Formula; Space group; Case; Theory; Remark; Result; lab value
BiCr₂O₆Tl; Pmm2, no. 25; -; TPSS; -; "density of states within about 0.2 eV of the Fermi level 0.376 states/eV per atom; spin polarisation near the Fermi level 100 %; largest spin moment on one atom 2.009 μB"; -
Se₅Te; C2, no. 5; -; r2SCAN+D3(BJ); -; electron effective mass 0.10 m_e; -
cubic LaAlO3; Pm-3m; on the lattice of YAlO3; MACE-MPA-0 (machine-learned potential); -; lowest optical phonon at the zone centre (negative if imaginary) 176.5 cm⁻¹; -
Ga₄MgO₈Zn; F4̄3m, no. 216; on the lattice of MgZnIn4O8; PBEsol; -; "mean distance to the nearest neighbour 2.118 Å; mean distance from the Ga site to its 6 nearest neighbours 2.116 Å"; -
FeCo2Pd; C2/m; -; PBEsol; -; "density 9.679 g/cm³; mean distance to the nearest neighbour 2.495 Å; lattice constant a 4.989 Å; lattice constant b 8.413 Å; lattice constant c 2.512 Å; β of the conventional cell 114.3 °"; -
KO₆ScSn₂; P4/mmm, no. 123; -; MACE-MPA-0+D3(BJ) (machine-learned potential); without LO-TO splitting; highest zone-center phonon 809 cm-1; -
4H-CSi; P6₃mc, no. 186; -3% biaxial strain in the (0001) plane; PBEsol; -; volume 9.8 Å³/atom; unstrained CSi (R3m): volume = 10.33 Å³/atom (diffraction)
ScGa2AlO6; R3; -; PBE; -; volume 10.2 Å³/atom; -
ClF₄Ge₄N; -; sheet; SCAN; doubtful; electron affinity 2.15 eV; -
wurtzite SeZn; P6₃mc, no. 186; -; PBE+D3; -; calculated band gap 1.51 eV; band gap = 2.83 eV (wurtzite)
AlBCO; -; sheet; HSE06; doubtful; ionization potential 5.19 eV; -
rock-salt MgS; -; -; r²SCAN; -; calculated smallest direct gap 4.665 eV; -
rutile NiF2; P42/mnm; -; CHGNet 0.3.0 (machine-learned potential); not the ground state; bulk modulus 73 GPa; bulk modulus = 119 GPa
ordered MgI₀.₂₅Br₁.₇₅; Cm, no. 8; -; AM05; -; electron effective mass 0.28 m_e; -
Y3TaO7; Cmcm; at 16 GPa; PBEsol; -; "longest distance from O to its first shell of neighbours 2.277 Å; change in volume -7.558 %"; -
NTi; Fm3̄m, no. 225; on the lattice of HfN; PBE; -; "density of states within about 0.2 eV of the Fermi level 0.549 states/eV per atom; mean Fermi velocity 5.750 10⁵ m/s"; -
ScYN2; P2/m; -; PBEsol; -; volume 12.8 Å³/atom; -
CdGeP₂; R3m, no. 160; at 12 GPa; PBEsol; -; "lattice constant a 3.807 Å; lattice constant c 19.02 Å; density 5.154 g/cm³; mean distance to the nearest neighbour 2.277 Å; mean distance from the P site to its first shell of neighbours 2.340 Å"; CdGeP2 (chalcopyrite, I-42d) at ambient pressure: density = 4.48 g/cm³
Ge₂O₆SnTi; P4/mmm, no. 123; -; revTPSS; -; hole mass (harmonic mean over directions) 1.295 m_e; -
ordered HgSe₀.₄Te₀.₆; R3m, no. 160; +1% biaxial strain in the (001) plane; r²SCAN; -; calculated band gap 0.00 eV; -
beta-GaSe; P6₃/mmc, no. 194; +1% biaxial strain in the (0001) plane; PBE+D3(BJ); -; calculated band gap 0.61 eV; unstrained GaSe (hexagonal, P63/mmc): band gap = 2.04 eV
Se₄SnV; -; sheet, -2% uniaxial strain in its plane, at right angles to a shortest lattice vector; PBEsol; -; "lattice constant a 3.483 Å; lattice constant b 6.440 Å; mean distance to the nearest neighbour 2.512 Å; height between the outermost atoms 3.154 Å; shortest distance from V to its first shell of neighbours 2.457 Å; longest distance from V to its first shell of neighbours 2.505 Å"; -
CuRh₂Se₄; Fd3̄m, no. 227; -; PBEsol; -; volume 19.1 Å³/atom; -
α-Si₃Ta₅; -; +0.8% biaxial strain in the (001) plane; r²SCAN; -; "lattice constant a 6.582 Å; lattice constant c 11.80 Å; density 12.85 g/cm³; mean distance to the nearest neighbour 2.569 Å; shortest distance from Si to its first shell of neighbours 2.412 Å; longest distance from Si to its first shell of neighbours 2.951 Å"; "unstrained Si3Ta5 (I4/mcm): a = 6.516, c = 11.873 Å (experimental value quoted from Jiang and Junru 1988); unstrained Si3Ta5 (tetragonal, I4/mcm): density = 12.66 g/cm³"